Calculated properties

beta-AgBiSe2 | DFT-PBE | density 7.80 g/cm³ | energy above competing phases 15 meV/atom | cohesive energy 2.84 eV/atom; vs experiment: AgBiSe2 (P-3m1): density 7.95 g/cm³ (300 K, X-ray density)
RbAg3Se2 in C2/m | r²SCAN+rVV10 | density 6.44 g/cm³ | energy above competing phases -12 meV/atom | cohesive energy 3.13 eV/atom
VO in Pmmn | DFT-HSE06 | computed band gap 3.32 eV
Li3Bi in P6_3/mmc | DFT-PBE | volume 21.2 Å³/atom
wurtzite ZnSe | DFT-r2SCAN | volume 22.8 Å³/atom; vs experiment: volume 22.39 Å³/atom (diffraction)
Ba3Bi2 in P-3m1 | DFT-r2SCAN | density 5.86 g/cm³ | energy above competing phases 19 meV/atom | cohesive energy 3.29 eV/atom
CsScMo2O8 in P-3m1, NSP calculation | DFT-r2SCAN | energy of formation -2.59 eV/atom
ordered Ba0.25Ca0.75O in I4/mmm | DFT-HSE06 | computed band gap 3.94 eV
cubic Laves phase SrPd2 in Fd-3m | DFT-PBE | density 8.00 g/cm³ | energy above competing phases -151 meV/atom | cohesive energy 3.65 eV/atom | states at Fermi level 0.46 per eV per atom; vs experiment: density 8.474 g/cm³ (Cu2Mg type (C15))
ThP2O7 in R-3m | DFT-r2SCAN | volume 19.3 Å³/atom
Ac2SeS2 in Pnma | r²SCAN+D4 | density 6.98 g/cm³ | energy above competing phases -10 meV/atom
CeFeSnH2 in Cmcm | DFT-r2SCAN | net moment 0.00 μB/atom
Ba2CrTaO6 in P63/mmc | r²SCAN+U | volume 13.5 Å³/atom
Tm6FeBi2 in P-62m | DFT-r2SCAN | energy of formation -0.50 eV/atom
SrCaBrClF2 in P4mm | DFT-HSE06 | computed band gap 6.69 eV
Hg3BeTe2Cl4 in Cm, NSP calculation | r²SCAN+rVV10 | density 5.98 g/cm³ | cohesive energy 2.52 eV/atom
CeCo3Al6 in Cmcm | DFT-r2SCAN | density 5.19 g/cm³ | energy above competing phases 47 meV/atom | cohesive energy 4.43 eV/atom | states at Fermi level 0.41 per eV per atom
GdMg3 in Pm-3m | DFT-r2SCAN | density 3.70 g/cm³ | energy above competing phases -34 meV/atom | cohesive energy 2.41 eV/atom | states at Fermi level 0.65 per eV per atom
Cs2CeI4Cl2 in I4/mmm | r²SCAN+rVV10 | net moment 0.00 μB/atom
CdAu2I4 in I4_1/a | DFT-PBE | energy of formation -0.29 eV/atom
CsLa2CuSe6 in C2/c | r²SCAN+rVV10 | volume 29.5 Å³/atom
NaBeP in P4/nmm | DFT-HSE06 | computed least direct gap 2.30 eV
CsGaSe3 in P2_1/c | DFT-PBE | density 4.07 g/cm³ | energy above competing phases -5 meV/atom | cohesive energy 3.04 eV/atom
PbMgOCl2 in C2/m | DFT-r2SCAN | net moment 0.00 μB/atom
WICl3 in Cmmm | HSEsol | computed band gap 0.60 eV
VTcB2 in I4_1md | DFT-r2SCAN | volume 9.3 Å³/atom
Ba9Pd in P2_1/m | DFT-r2SCAN | net moment 0.01 μB/atom
MgS in P6_3/mmc | DFT-r2SCAN | computed least direct gap 3.64 eV
Li2CrSb in I4/mmm | DFT-PBE | net moment 0.00 μB/atom
Mg4Ni3O5(OH)2F2 in P3m1 | r²SCAN+U | net moment 0.00 μB/atom
Gd2CSe in R-3m | DFT-PBE | volume 20.9 Å³/atom
Tl2AuNbO4 in Amm2 | DFT-r2SCAN | volume 16.5 Å³/atom